DFT results

Calculations on Cr7Ge (Pm-3) (+1% biaxial strain in the (001) plane) with GAM yield a density of states within about 0.2 eV of the Fermi level of 0.959 states/eV per atom, an energy relative to the unstrained cell of 3.135 meV/atom and a mean in-plane stress, positive in tension of 5.446 GPa.
With r²SCAN+rVV10, we obtain for CuSn3O4 (Pmm2) (remark: without LO-TO splitting) a highest zone-center phonon frequency of 549 cm-1.
Calculations on wolframite-type gallium tantalate with DFT-LDA yield a mean electronic relative permittivity of 5.074 and a long-wavelength refractive index (mean over directions) of 2.253.
With HSE06 hybrid DFT, we obtain for Ir2Zr2La (I4/mmm) a formation energy of -0.9 eV/atom.
With DFT (PBEsol), we obtain for AgAu2Nb (P4/mmm) an elastic Debye temperature of 239.0 K.
Calculations on Cd3Hg2S4Se (R3m) with r2SCAN meta-GGA yield a lowest optical phonon at the zone centre (negative if imaginary) of 19.21 cm⁻¹.
Calculations on Ba4N2HBr (R-3m) (+0.75% biaxial strain in the (0001) plane) with DFT (PBEsol) yield a volume of 26 Å³/atom.
Calculations on MnAg2GeS4 (I-4) with HLE17 yield a largest spin moment on one atom of 4.461 μB.
Calculations on ZrTiVS6 (Cm) (on the lattice of ZrTiSnS6) with HSE06+D3(BJ) yield a largest spin moment on one atom of 1.060 μB.
With r2SCAN meta-GGA, we obtain for TiNbC (R-3m) a formation energy of -0.7 eV/atom.
Calculations on GaTlCdSe2Te2 (C2) (on the lattice of CdInGaSe2Te2) with mBJ yield a computed band gap of 1.1 eV.
With DFT (PBEsol), we obtain for Al2Ga3AsP4 (Imm2) a volume of 21 Å³/atom.
Calculations on B1 barium oxide (+1% biaxial strain in the (110) plane) with r2SCAN meta-GGA (remark: without LO-TO splitting) yield a highest zone-center phonon frequency of 107 cm-1. In the lab, unstrained BaO (Fm-3m) shows a highest zone-centre phonon of 146 cm⁻¹ (infrared TO mode).
With r2SCAN meta-GGA, we obtain for MgYPt2Si2 (P-3m1) a volume of 17 Å³/atom.
With DFT-LDA, we obtain for Bi2Ag2SeSF4 (Amm2) (remark: doubtful: it relaxed to a cell whose proportions differ from the given one's by over 8%) a mean electron effective mass of 0.41 m_e.
Calculations on SrCa4CdTe6 (C2/m) with rev-vdW-DF2 yield a volume of 32 Å³/atom.